Calculated properties

A (112̄0) slab of MnFe₃Ni in R3m (6.1 Å thick film) was studied in HSE12s (remark: doubtful: the run may have ended in a false, metastable or unconverged electronic or spin state), where its N(E) within ~0.2 eV of E_F equals 0.259 states/eV per atom and its spin polarization near E_F equals -0.21 %.

Al_Ga in Pt₂NiGa in P4/mmm (1 in every 8 substituted) was studied in PBEsol, where its ΔE_sub equals -0.97 eV.

Within r2SCAN, the (100) surface of YBiV2O8 in I-4m2 (7.2 Å film) is found to have a computed min. direct gap of 3.689 eV. As measured, bulk Bi0.5Y0.5VO4 (alloy, I41/amd) has a band gap of 2.7 eV (diffuse reflectance onset).

A (100) slab of Y₄SiSe₃ in I4/mmm (11.4 Å thick film) was studied in SG4 (remark: doubtful: it includes the strain energy of another functional's geometry), where its specific surface energy equals 0.70 J m-2.

ordered Sr₁.₅Ca₁.₅V₂O₇ in Cmmm was studied in PET-OMAD-S (machine-learned potential), where its bulk modulus equals 165 GPa.

A (100) slab of HfPd₂Cu in I4/mmm (5.9 Å thick film) was studied in HISS+SOC (remark: doubtful: it includes the strain energy of another functional's geometry), where its specific surface energy equals 2.06 J m-2.

Within PET-OMat-S (machine-learned potential), Co2Pd2Ni in R3m (remark: without LO-TO splitting) is found to have a highest phonon wavenumber at q = 0 (without LO–TO splitting) of 271 cm^-1.

Ge_B in Mg₃BN₃ in P4/mmm (1 in every 8 substituted) was studied in HSE12s (remark: doubtful), where its cell spin magnetic moment equals 0.998 Bohr magnetons.

Within r2SCAN+SOC, Bi_Sc in CrB-type ScSi (25% Bi doping) is found to have a N(E) within ~0.4 eV of E_F of 0.481 states/eV per atom.

ordered Zn₀.₅Cd₀.₅SnSCl₂ in C2/m was studied in r2SCAN+rVV10, where its crystallographic density D_x equals 4.394 g cm⁻³, its average nearest-neighbor distance equals 2.554 angstrom, its unit cell dimension a equals 12.86 angstrom, its lattice constant b equals 3.932 angstrom, its lattice constant c equals 9.293 angstrom and its conventional unit cell angle β equals 92.15 deg.

A (010) slab of ordered PbS₀.₂Se₀.₆Te₀.₂ in Cm (4.3 Å thick film) was studied in HISS, where its computed E_g equals 2.21 eV.

Within vdW-DF-C09, H_O (site 2 of 5) in SiO₂ in Cmc2₁ (1 in every 16 substituted) is found to have a cell spin magnetic moment of 1 Bohr magnetons and a largest on-site spin moment of 0.308 Bohr magnetons.

Ba_Cs in CsGdS₂ in R3̄m (1 in every 7 substituted) was studied in HSE06, where its computed width of the largest electronic gap close to E_F equals 2.586 eV and its computed electronic gap between occupied and empty levels equals 0.000 eV.

Within r2SCAN+D3(BJ), LaCuSe2 in P21/c is found to have a computed width of the largest electronic gap close to E_F of 1.202 eV and a computed electronic gap between occupied and empty levels of 1.202 eV.

MnFe₁₁Ir₄ in Pm3̄m was studied in PBEsol, where its N(E) within ~0.4 eV of E_F equals 0.905 states/eV per atom, its spin polarization near E_F equals 12.69 %, its largest on-site spin moment equals 2.681 Bohr magnetons and its mixing energy relative to Fe₃Ir and Mn₃Ir in the Fm3̄m structure equals 19.39 meV per atom.

Within r2SCAN+rVV10, Rh3NiZn4 in P4/mmm is found to have a N(E) within ~0.4 eV of E_F of 0.539 states/eV per atom.

Sr₃Au₄Al₂ in C2/m was studied in PBEsol, where its N(E) within ~0.2 eV of E_F equals 0.587 states/eV per atom, its G_H equals 18.31 GPa, its modulus of elasticity (Hill average) equals 49.58 GPa, its polycrystalline Poisson's ratio ν (Hill average) equals 0.354, its v_L (polycrystal) equals 3.092 km/s and its isotropic aggregate V_S equals 1.471 km/s.

Within HSE06, a (101) slab of Ta₂VMo₃ in P4/mmm (9.0 Å thick film) is found to have a N(E) within ~0.2 eV of E_F of 0.640 states/eV per atom.

Zn_Si (site 4 of 4) in NbW₃Si₈ in P4/mmm (1 in every 32 substituted) was studied in HSE06, where its N(E) within ~0.4 eV of E_F equals 0.170 states/eV per atom.

Within PBEsol, a (110) slab of Ca₄Mg in P4̄2₁c (19.9 Å thick film) is found to have a N(E) within ~0.2 eV of E_F of 1.188 states/eV per atom.

Neutral Ga_Ir in Ti₃Ir₂CuGaAl₂ in Amm2 (calculated in a cell of 27 atoms) was studied in HSE06, where its N(E) within ~0.4 eV of E_F equals 0.394 states/eV per atom.

Within LDA, neutral Hᵢ in ScHf₃N₂ in P3̄m1 (vs. pure elements, 36 atoms/cell) (remark: doubtful: it includes the strain energy of another functional's geometry) is found to have a defect formation energy of -1.47 eV.

Zr_V in kagome-staircase Ni₃V₂O₈ (1 in every 4 substituted) was studied in HSE06, where its computed width of the largest electronic gap close to E_F equals 2.231 eV, its computed electronic gap between occupied and empty levels equals 0.273 eV, its cell spin magnetic moment equals 11 Bohr magnetons and its largest on-site spin moment equals 1.716 Bohr magnetons. In experiments on undoped Ni3V2O8 (Kagome staircase, Cmce), the band gap is 2.29 eV (single crystal, 300 K, optical absorption).

Within HSE06+D3, Te₂O₃F₂ in P1̄ is found to have a mean atomic volume of 15.0 Å3/atom.